Computed values

| Compound | Symmetry | System | Theory | Remark | Highest phonon wavenumber at q = 0 (without LO–TO splitting) [1/cm] | lab value |
|---|---|---|---|---|---|---|
| RuTa5 | C2/m | +1.5% uniaxial strain along [010] | r2SCAN meta-GGA | without LO-TO splitting | 206 | - |
| AlNi7 | I4/mmm | - | PET-OMat-S (machine-learned potential) | without LO-TO splitting | 331 | - |
| Zn3Cd4S5Te2 | R3m | -0.5% biaxial strain in the (0001) plane | r2SCAN meta-GGA | without LO-TO splitting | 326 | - |
| alpha-AgGaO2 | R-3m | +1% uniaxial strain along [11-20] | r2SCAN meta-GGA | without LO-TO splitting | 668 | unstrained AgGaO2 (3-layer polytype, R-3m): highest zone-centre phonon 674 cm⁻¹ (powder, Raman) |
| WTaSe2Te2 | P3m1 | - | rVV10 | without LO-TO splitting | 255 | - |
| Cu4ScMg | F-43m | -2% uniaxial strain along [111] | SevenNet-l3i5 (machine-learned potential) | without LO-TO splitting | 311 | - |
| 2H-Ge | - | +4.5% shear strain between [0001] and [11-20] | MACE-MPA-0+D3(BJ) (machine-learned potential) | without LO-TO splitting | 285 | unstrained Ge (4-layer polytype, P63/mmc): highest zone-centre phonon 299 cm⁻¹ (powder, Raman) |
| D022 Al3V | - | +1% biaxial strain in the (110) plane | HISS | without LO-TO splitting | 415 | - |
| LiGaSeS | I212121 | -0.75% biaxial strain in the (001) plane | r2SCAN meta-GGA | without LO-TO splitting | 370 | - |
| Ti2PdAl3 | R-3m | - | PET-OMat-S (machine-learned potential) | without LO-TO splitting | 506 | - |
| La6Te4SO | C2/m | at 4 GPa | PET-MAD-S 1.6 (machine-learned potential) | without LO-TO splitting | 273 | - |
| BaSrZn4 | Immm | - | DFT (PBEsol) | without LO-TO splitting | 155 | - |
| IrGe | Pnma | - | DFT (PBEsol) | without LO-TO splitting | 261 | - |
| WFeSr2O6 | Fm-3m | - | DFT (PBEsol) | without LO-TO splitting | 807 | - |
| Al8AgTi2 | P4/mmm | - | DFT (PBEsol) | without LO-TO splitting | 351 | - |
| cotunnite (PbCl2) | Pnma | at 2 GPa | PET-OMAD-S (machine-learned potential) | without LO-TO splitting | 225 | - |